Simulation summary

Compound  Space group  Case  Functional  Remark  Result  experimental value
rock-salt ZnO  -  substitutional vanadium on the zinc site, 6.25% V  PBEsol  doubtful: the moment doesn't fit the electron count, so bands are partly filled on this k-mesh  net spin magnetisation per cell 2.624 Bohr magnetons; maximum local spin moment 2.067 Bohr magnetons  -
La₂IrNi₄Sb₃  P-4m2  neutral nickel vacancy (site 1 of 3), 30-atom cell  HSE06  -  DOS near EF (about ±0.4 eV) 0.622 states/eV per atom  -
ScTe  P6₃/mmc  -  HSE06  -  DOS near EF (about ±0.4 eV) 0.478 states/eV per atom  -
TaSnSe₄  C2/m  free-standing 2D crystal, 3 layers  HSE06+D3(BJ)  -  DOS near EF (about ±0.2 eV) 0.350 states/eV per atom  -
In₂Te₄S  C2/m  -  HSE06+D3  -  volume 33 Å3/atom  -
Rb₂AgCl₇  C2/m  -  HSE06  -  calculated smallest valence-to-conduction band gap at the same k-point 1.879 eV  -
TiNbCAs  P-6m2  substitutional phosphorus on the arsenic site (next to 6 Ti), 1 in 8  r2SCAN-L  -  DOS near EF (about ±0.4 eV) 0.324 states/eV per atom  -
AgP₂BiSe₆  R-3  -  HSE06@PBE  -  calculated bandgap energy 2.0 eV  band gap = 1.4 eV (powder, 295 K, diffuse reflectance)